Computed values

Q: What does r²SCAN+U give for O6TiW2 (P21, #4)?
A: The energy of formation is -2.41 eV/atom.

Q: What does DFT-r2SCAN give for CaScCF (P2/m) (remark: the magnetic order is undecided)?
A: The largest atomic moment is 0.08 μB, the magnetisation is 0.01 T and the size of the spin polarisation at Fermi level is 10 %.

Task: estimate the DFT-r2SCAN result for CrMgP (R-3m, #166).
Answer: net moment 0.00 μB/atom

Q: What does DFT-r2SCAN give for Be2La2O7Zr (P-421m, #113)?
A: The calculated band gap is 4.73 eV.

Task: estimate the DFT-r2SCAN result for MgNb2N4 (R-3m).
Answer: largest atomic moment 0.37 μB, magnetisation 0.00 T, size of the spin polarisation at Fermi level 0.00 % and lead of parallel spins over the best other order -14 meV per magnetic atom

Q: What does r²SCAN+rVV10 give for Cu2SnTaTe5 (P2)?
A: The density is 6.85 g/cm³, the energy above competing phases is 47 meV/atom, the cohesive energy is 3.87 eV/atom and the states at Fermi level is 0.18 per eV per atom.

Task: estimate the DFT-r2SCAN result for O4ScV (P21212, #18).
Answer: density 3.30 g/cm³, energy above competing phases 161 meV/atom and cohesive energy 6.32 eV/atom
Experimentally, O4ScV (I41/amd) has a density of 3600 kg/m³, or 3.6 g/cm³.

Task: estimate the r²SCAN+rVV10 result for Cd2Fe2S10Zn5 (P21, #4).
Answer: energy of formation -0.78 eV/atom

Task: estimate the r²SCAN+rVV10 result for FeS6Sc2Ta (R3, #146).
Answer: density 4.46 g/cm³, energy above competing phases 67 meV/atom, cohesive energy 5.54 eV/atom and states at Fermi level 0.17 per eV per atom

Task: estimate the DFT-r2SCAN result for Au2O6Ru (P42/mnm, #136).
Answer: energy of formation -0.30 eV/atom

Task: estimate the r²SCAN+U result for CoZrRuO6 (P21/c).
Answer: largest atomic moment 1.93 μB, magnetisation 0.00 T and lead of parallel spins over the best other order -68 meV per magnetic atom

Task: estimate the DFT-r2SCAN result for Co3Mo4Si5 (Amm2, #38).
Answer: shear modulus 139 GPa and Young's modulus 355 GPa

Task: estimate the DFT-r2SCAN result for CaNb2S6 (P1).
Answer: largest atomic moment 0.22 μB, magnetisation 0.00 T, size of the spin polarisation at Fermi level 0.00 % and lead of parallel spins over the best other order -4 meV per magnetic atom

Q: What does diffusion Monte Carlo on cohesion (with LDA's fixed nodes) give for MoN2 (P-6m2, #187)?
A: The cohesive energy by diffusion Monte Carlo is 5.38 eV per atom.

Q: What does DFT-HSE06 give for AlFe3Ir2O9 (P63/mcm, #193)?
A: The calculated band gap is 1.12 eV.

Task: estimate the DFT-r2SCAN result for Ba8Mn8O21 (C2, #5).
Answer: volume 13.8 Å³/atom

Q: What does r²SCAN+rVV10 give for Ca2PbTe3 (Immm, #71)?
A: The net moment is 0.00 μB/atom.

Q: What does DFT-r2SCAN give for Au4Cu2O3 (Pm, #6) (remark: the magnetic order is undecided)?
A: The net moment is 0.21 μB/atom.

Q: What does r²SCAN+U give for La5Cr5O14 (C2/c)?
A: The volume is 12.2 Å³/atom.

Q: What does DFT-r2SCAN give for CsCl-type CsI (Pm-3m)?
A: The calculated band gap is 4.51 eV.
In the lab, it shows a band gap of 6.2 eV.

Q: What does DFT-PBEsol give for MnCo3 (P63/mmc)?
A: The largest atomic moment is 1.95 μB, the magnetisation is 0.03 T and the size of the spin polarisation at Fermi level is 52 %.
Measurements on Co0.75Mn0.25 (alloy, Fm-3m) find an ordered moment of 0.6 μB (for Co, average moment) and a saturation moment per atom of 0.5 μB (magnetisation).

Task: estimate the DFT-r2SCAN result for ZrSi6 (I41/amd).
Answer: volume 18.8 Å³/atom

Task: estimate the DFT-r2SCAN result for B6LiNb2 (P6/mmm, #191).
Answer: energy of formation -0.65 eV/atom

Q: What does r²SCAN+rVV10 give for BiO6Ti2 (P-31m, #162)?
A: The density is 6.28 g/cm³, the energy above competing phases is 28 meV/atom and the cohesive energy is 5.91 eV/atom.